Simulation summary

hafnium titanate (HfTiO₄) (P2₁2₁2), (010) face, thickness t = 7.6 Å by PBEsol → ionization energy 6.51 eV
antimony trisulfide (Sb₂S₃) (Pnma), 2D sheet, layer count 3 by HSE06@PBE (remark: doubtful: the step to a band edge, which was taken from another method's bands, may not hold here) → ionization energy 5.74 eV
magnesium orthostannate (Mg₂SnO₄) (Pbam), (010) face, thickness t = 4.9 Å by PBE0@PBE → ionization energy 7.97 eV
(110) antifluorite sodium selenide surface, thickness t = 19.3 Å by MS2 → ionization energy 4.73 eV
rhombohedral molybdenum disulfide, 2D sheet, layer count 4 by PBEsol (remark: doubtful) → ionization energy 5.26 eV; vs expt.: MoS2 (2H monolayer, P63/mmc): ionisation energy = 6.02 eV (monolayer, UPS)
(110) half-Heusler PdSbSc surface (F4̄3m), thickness t = 8.9 Å by WC → ionization energy 3.69 eV
S₇SeW₄, neutral sulfur vacancy (site 1 of 3) in a sheet, 36 atoms per supercell by HSE06@PBE (remark: doubtful) → ionization energy 5.98 eV
(110) zinc-blende silicon carbide surface, 10.9 Å slab, dangling bonds saturated with H by HSE06@PBE → ionization energy 5.67 eV
orthorhombic germanium selenide, 2D sheet, layer count 3 by PW91 → ionization energy 4.58 eV; vs expt.: GeSe (orthorhombic (GeS-type, Pnma)): ionisation energy = 5.47 eV (photoemission)
silicon disulfide (SiS₂) (P4₂/nmc), 2D sheet, layer count 2 by PBE+D3(BJ) → ionization energy 5.52 eV
(100) GeSc₂SeTe₃ surface (Imm2), thickness t = 8.6 Å by PBE → ionization energy 4.55 eV
Al5GaN6, (10-10) film, about 9 Å thick ({11-20} on the underlying hexagonal axes), with In for the outermost Al by optB88-vdW → ionization energy 5.41 eV
SnSi3 (R3m), (11-20) surface, 6.1 Å film, hydrogen-capped by PBE → ionization energy 4.84 eV
(112̄0) CdHgSe₂ surface (P3m1), thickness t = 4.4 Å by r2SCAN+D4 → ionization energy 5.95 eV
calcium chloride (CaCl₂), (001)-oriented film, thickness ≈ 10 Å, Sr substituted for the outermost Ca by PBEsol → ionization energy 6.23 eV
LuO₃Sc, (001)-oriented film, thickness ≈ 12 Å, indices referred to the ordered cell, S substituted for the outermost O by PW91 → ionization energy 5.65 eV
karrooite (MgTi2O5) (Cmcm), (001) surface, 15.0 Å film by PBEsol → ionization energy 6.13 eV
(010) Ba₂LaO₆Ta surface (C2/m), thickness t = 9.1 Å by PBEsol → ionization energy 5.09 eV
Bi₂SbScSe₂Te₄ (Pm), 2D sheet, layer number N = 1 by PBE+D3(BJ) (remark: doubtful) → ionization energy 5.35 eV
(110) thortveitite-type magnesium pyroarsenate surface, thickness t = 10.3 Å by r2SCAN (remark: doubtful: the cells may differ in a second way, such as a distortion that only some of them made, so their differences needn't come from the stated change) → ionization energy 8.04 eV
(100) CSi₅ surface (I4̄m2), 5.4 Å slab, dangling bonds saturated with H by PBEsol → ionization energy 4.09 eV
PdPtTe2 (R3m), (11-20) surface, 4.0 Å film by PW91 → ionization energy 5.23 eV
(100) AlGa₄P₅ surface (Imm2), thickness t = 5.8 Å by PBE0@PBE → ionization energy 6.27 eV
cesium hexafluoroarsenate (CsAsF₆) (R3̄), (112̄0) face, thickness t = 7.4 Å by LDA → ionization energy 9.58 eV
(112̄0) Mg₄S₃Te surface (P3m1), thickness t = 8.3 Å by rSCAN → ionization energy 6.03 eV
rhombohedral tungsten disulfide, 2D sheet, layer count 2 by HSE06 (remark: doubtful) → ionization energy 5.62 eV; vs expt.: WS2 (R3m): ionisation energy = 5.74 eV (film, 1 layer)
zinc selenide (ZnSe), (110)-oriented film, thickness ≈ 10 Å, O substituted for the outermost Se by revTPSS → ionization energy 5.22 eV
WMoSe3Te (Pmn21), sheet, 2 layers by PBE+D3(BJ) (remark: doubtful) → ionization energy 5.25 eV
ZrSnSe3S, sheet by HSE06 → ionization energy 6.54 eV
(112̄0) LiNbO3-type lithium tantalate surface, thickness t = 7.8 Å by r2SCAN → ionization energy 7.33 eV
GaInSe₂ (P3̄m1), 2D sheet, layer count 3 by HSE06@PBE (remark: doubtful) → ionization energy 5.70 eV
(001) Ba₂O₃Zn surface (C2/c), thickness t = 18.7 Å by HSE06@PBE → ionization energy 5.35 eV